First-principles data

rhombohedral Co4Ti3Zn (R-3m, #166)
functional: DFT-r2SCAN
magnetic polarization J: 0.23 T
spin polarization at the Fermi level: 96 %

tetragonal Co4LaP4Y (P4/mmm, #123)
functional: DFT-r2SCAN
magnetic polarization J: 0.25 T
spin polarization at the Fermi level: 14 %

orthorhombic Fe6Ga6Lu (Immm, #71)
functional: DFT-r2SCAN
magnetic polarization J: 0.83 T
spin polarization at the Fermi level: 52 %

orthorhombic InSe2Ta4Te6 (Imm2, #44)
functional: r²SCAN+rVV10
magnetic polarization J: 0.034 T

orthorhombic NaNpPaSe4 (Imma, #74)
functional: r²SCAN+rVV10
magnetic polarization J: 0.26 T

cubic Fe4NbSc (F-43m, #216)
functional: DFT-r2SCAN
magnetic polarization J: 0.99 T
spin polarization at the Fermi level: 18 %
lab value: Sc0.5Nb0.5Fe2 (alloy, P63/mmc): saturation moment per atom = 0.1433 μB (4 K, magnetometry)

rhombohedral Cu2Fe7Y3 (R-3m, #166)
functional: DFT-r2SCAN
magnetic polarization J: 0.93 T
spin polarization at the Fermi level: -45 %

double perovskite GdNbO6Sr2
functional: DFT-r2SCAN
magnetic polarization J: 0.57 T

Ti3Al2 (R-3m)
functional: DFT-r2SCAN
magnetic polarization J: 0.21 T
spin polarization at the Fermi level: -34 %

NaPdAlF6 (P-31c)
functional: DFT-r2SCAN
magnetic polarization J: 0.21 T

HfVFe (Amm2)
functional: DFT-r2SCAN
magnetic polarization J: 0.21 T
spin polarization at the Fermi level: 32 %

tetragonal AgAl2CrIr2Ti2 (P-4m2, #115)
functional: DFT-r2SCAN
magnetic polarization J: 0.15 T
spin polarization at the Fermi level: -29 %

rhombohedral F6LiRb2Zn (R-3m, #166)
functional: DFT-r2SCAN
magnetic polarization J: 0.083 T
spin polarization at the Fermi level: -100 %

tetragonal Co4Hf5Mn (P4/mmm, #123)
functional: DFT-r2SCAN
magnetic polarization J: 0.24 T
spin polarization at the Fermi level: 62 %

MnGaAm3S7 (P63)
functional: DFT-r2SCAN
magnetic polarization J: 0.80 T
spin polarization at the Fermi level: 99 %

monoclinic Cl5CuMnRb (C2/c, #15)
functional: r²SCAN+U+rVV10
magnetic polarization J: 0.23 T